DFT results

crystal  space group  system  lab value  method  remark  result
Al2GaPSb2 (010) surface  No. 8  slab thickness = 4.2 Å  -  DFT (PBEsol)  -  electron affinity 3.80 eV
Ga2Al3P3Sb2  Cm  Zn substituting for Ga (site 1 of 2), 1 in 6  -  PBEsol+D3(BJ)  doubtful: it includes the strain energy of another functional's geometry  substitution energy 0.48 eV
magnesium orthosilicate (Mg2SiO4)  No. 36  Cu-for-Si substitution, 1/6 substitution  -  mBEEF  -  net spin moment of the cell 1 μB; largest spin moment on one atom 0.474 μB
PtMo5Nb6  No. 71  -  -  DFT (PBEsol)  -  lowest optical phonon at the zone centre (negative if imaginary) 111.5 cm⁻¹
ZnRh2Ta  No. 139  Ga-for-Zn substitution, 1/8 substitution  -  hybrid DFT (HSE06)  -  density of states within about 0.4 eV of the Fermi level 0.260 states/eV per atom
LaMg8Ca3  No. 160  neutral Mg-on-La antisite defect, 48-atom supercell, elemental reference states  -  hybrid DFT (HSE06)  doubtful: it includes the strain energy of another functional's geometry  defect formation energy 0.66 eV
TiRhCuSn  F-43m  (110) surface, 8.8 Å film  -  hybrid DFT (HSE06)  doubtful: it includes the strain energy of another functional's geometry  surface energy 1.66 J/m²
indium monotelluride (InTe)  No. 225  -  a = 6.177 Å (298 K)  DFT (r2SCAN)  -  lattice constant a 6.229 Å
Co2Fe7  No. 164  -  -  PBEsol+DMFT  -  largest lasting moment of a d shell in the paramagnet 2.165 μB; largest instantaneous moment of a d shell 2.541 μB
TiZrGeSi3  No. 5  -  -  DFT (r2SCAN)  -  density of states within about 0.2 eV of the Fermi level 0.337 states/eV per atom
cubic Rh2CuO4  -  S-for-O substitution, 1/16 substitution  -  DFT (r2SCAN)  -  mean distance from the doped site to its 4 nearest neighbours 2.191 Å; change in volume per atom 2.742 %
CaAu  Cmcm  neutral Au vacancy, 24-atom cell  -  hybrid DFT (HSE06)  -  density of states within about 0.4 eV of the Fermi level 0.450 states/eV per atom